Task: estimate the DFT-r2SCAN result for Nb3Ca4NaS12 (P21/c).
Answer: ΔHf -1.60 eV atom⁻¹

Q: What does DFT-r2SCAN give for LuCuSe2 (P2/m)?
A: The net magnetization is 0.00 Bohr magnetons per atom.

Q: What does G₀W₀@r²SCAN (with r²SCAN's spin-orbit coupling added) give for SnIn2MgP4 (Pmn21)?
A: The calculated minimum direct band gap (G0W0+SOC) is 1.98 eV and the smallest vertical gap minus band gap by single-shot GW including spin-orbit effects is 0.00 eV.

Task: estimate the DFT-r2SCAN result for BiPd4As3 (Imm2).
Answer: net magnetization 0.00 Bohr magnetons per atom

Task: estimate the Boltzmann equation in PET-MAD (on a structure that the potential relaxed and DFT didn't) result for ZrO2 (Pbcn) (temperature: 300).
Answer: average phonon thermal conductivity at 300 K from Boltzmann transport with an ML potential 7.30 W m⁻¹ K⁻¹, κL along the highest-κL direction (BTE, MLIP, 300 K) 8.70 W m⁻¹ K⁻¹, Boltzmann-transport lattice thermal conductivity κl along the poorest-conducting direction at 300 K from a machine-learned force field 5.50 W m⁻¹ K⁻¹, lattice thermal conductivity anisotropy ratio κ_max/κ_min at 300 K (BTE, machine-learned potential) 1.59, κL,avg (300 K, isotopically pure, BTE, MLIP) 7.40 W m⁻¹ K⁻¹ and mean relative phonon linewidth at 300 K (BTE, machine-learning potential) 2.0 %
When ZrO2 (fluorite, Fm-3m) is measured, the thermal conductivity is 2.1 W/(m K).

Task: estimate the r²SCAN+rVV10 result for SnLa3 (Pm-3n).
Answer: net magnetization 0.28 Bohr magnetons per atom

Task: estimate the DFT-r2SCAN result for PtBa5Na3 (I4mm).
Answer: net magnetization 0.00 Bohr magnetons per atom

Task: estimate the G₀W₀@r²SCAN result for GaY3S6 (Cmc21).
Answer: smallest direct energy gap from single-shot GW with r²SCAN orbitals and eigenvalues 3.61 eV and minimum direct gap minus fundamental gap from G0W0 on top of r2SCAN 0.02 eV
As measured, GaY3S6 (Cmc21) has a band gap of 2.88 eV (powder, optical absorption edge).

Q: What does DFT-r2SCAN give for celestine (SrSO4) (Pnma) (remark: without LO-TO splitting)?
A: The ω_max(Γ) is 1244 cm-1.
In experiments on it, the highest zone-centre phonon is 1190 cm⁻¹ (295 K, Raman spectroscopy).

Q: What does DFT-HSE06 give for CaLiAs (Pnma)?
A: The calculated smallest direct gap is 1.84 eV.

Task: estimate the DFT-r2SCAN result for CuIn6 (P4/mmm).
Answer: V/N 24.1 Å3/atom

Q: What does DFT-r2SCAN give for BeAl2O4 (Pnma)?
A: The ΔHf is -3.23 eV atom⁻¹.
In the lab, it shows a formation enthalpy of -2300.8 kJ/mol (chrysoberyl, 298 K).

Q: What does DFT-r2SCAN give for Fe3Nb3C (Fd-3m)?
A: The ΔHf is -0.26 eV atom⁻¹.

Task: estimate the r²SCAN+D4 result for MoAsTe (P63/mmc).
Answer: mass density 7.40 g/cm^3 and decomposition energy (negative if stable) 20 meV per atom

Q: What does AMSET in r²SCAN with spin-orbit coupling give for half-Heusler PtScSb (F-43m)?
A: The AMSET thermopower at n = 10¹⁹ cm⁻³ and T = 300 K is -462 μV K⁻¹.

Q: What does DFT-HSE06 give for Au2NaK3P2 (P21/m)?
A: The calculated smallest direct gap is 1.34 eV.